With GW (G₀W₀@PBEsol), we obtain for trigonal ordered MoSe0.5Te1.5 in P3m1 (under uniaxial strain of +1.6% in the [0001] direction, other dimensions fixed) a theoretical band gap of 1.01 eV.
Calculations on orthorhombic KCuZrS3 (potassium copper zirconium sulfide) in Cmcm (+2% (100) biaxial strain, out-of-plane dimension fixed) with PBE yield a theoretical band gap of 0.57 eV. In experiments on unstrained KCuZrS3 (Cmcm), the band gap is 1.4 eV (powder, diffuse reflectance).
Calculations on cubic ordered Ba0.5Sr0.5Hf0.5Ti0.5O3 in F-43m with HSEsol yield a theoretical band gap of 3.98 eV.
Calculations on cubic Sr2ZrSnO6 (strontium zirconium tin oxide) in Fm-3m with HSE06 yield a theoretical band gap of 5.86 eV.
Calculations on HfZrSe4 in P4/mmm with LDA yield a theoretical band gap of 0.00 eV.
With GW (G₀W₀@LDA), we obtain for Cu2O in Pn-3m a theoretical band gap of 1.40 eV. Experiment gives it a band gap of 2.1 eV (cuprite).
Calculations on hexagonal Lu2NiSi3 (lutetium nickel silicide) in P-6m2 with PBEsol yield a theoretical band gap of 0.00 eV.
Calculations on GaN in P63/mmc with LDA yield a theoretical band gap of 0.89 eV. Measurements on GaN (wurtzite, P63mc) find a band gap of 3.42 eV.
Calculations on orthorhombic In4O4TeSe in Cmmm with PBE yield a theoretical band gap of 0.00 eV.
Calculations on orthorhombic tantala in Cmmm (under 7.5 GPa pressure) with GW (G₀W₀@PBEsol) yield a theoretical band gap of 3.62 eV. Experiment gives Ta2O5 (Amm2) at ambient pressure a band gap of 4.0 eV (powder, diffuse reflectance).
With RPBE, we obtain for monoclinic LuYSi2O7 in C2 (under uniaxial strain of +2.25% in the [010] direction, other dimensions fixed) a theoretical band gap of 5.06 eV.
Calculations on ScGa2Y3N6 in C2/m (on the lattice of ScGa2In3N6) with PBEsol yield a theoretical band gap of 0.71 eV.
With PBEsol+SOC, we obtain for rock-salt YbSe in Fm-3m a theoretical band gap of 0.00 eV. Experimentally, it has an optical gap of 1.5 eV (optical absorption).
With PBE, we obtain for cubic intermetallic LuAu2In in Fm-3m (ε_biax = -1.5% in the (001) plane) a theoretical band gap of 0.00 eV.
With revPBE, we obtain for MgZn3O4 in Cm (+4.5% biaxial strain in the (001) plane) a theoretical band gap of 1.10 eV. Experiment gives MgZn3O4 (alloy, P63mc) a band gap of 3.83 eV (film, optical absorption).
Calculations on monoclinic ordered In0.8Al0.2P0.4As0.6 in C2 with PBEsol yield a theoretical band gap of 0.41 eV.
Calculations on Al2SiO5 in Cmcm with mBJ yield a theoretical band gap of 7.75 eV. Experiment gives Al2SiO5 (Pnma) a band gap of 9.1 eV (single crystal, XPS valence edge plus core-level electron energy loss onset).
With HSE06, we obtain for monoclinic ZrPtS4 (zirconium platinum sulfide) in P2/m (ε_biax = +1.6% in the (100) plane) a theoretical band gap of 1.19 eV.
With PBEsol, we obtain for tetragonal cuprous aluminate in P4/mmm a theoretical band gap of 0.00 eV.
With PBE, we obtain for tetragonal aluminum antimonide in P4/mmm (at the lattice parameters of SnSb) a theoretical band gap of 0.00 eV. As measured, unstrained AlSb (F-43m) has a band gap of 1.6 eV (300 K).
Calculations on tetragonal La2RuAlO6 (lanthanum ruthenium aluminum oxide) in P4/mmm (under 12 GPa pressure) with PBE yield a theoretical band gap of 0.00 eV.
With PBEsol0, we obtain for trigonal Ga3PSb2 in P3m1 (remark: doubtful: the step to a band edge, which was taken from another method's bands, may not hold here) a theoretical band gap of 0.00 eV.
Calculations on zinc-blende CdTe in F-43m (-1.2% uniaxial strain along [111]) with r²SCAN yield a theoretical band gap of 1.12 eV. Experiment gives unstrained CdTe (zincblende, F-43m) a band gap of 1.49 eV (298 K, direct).
With HSE06, we obtain for trigonal In2GaN3 (indium gallium nitride) in P3m1 a theoretical band gap of 0.94 eV.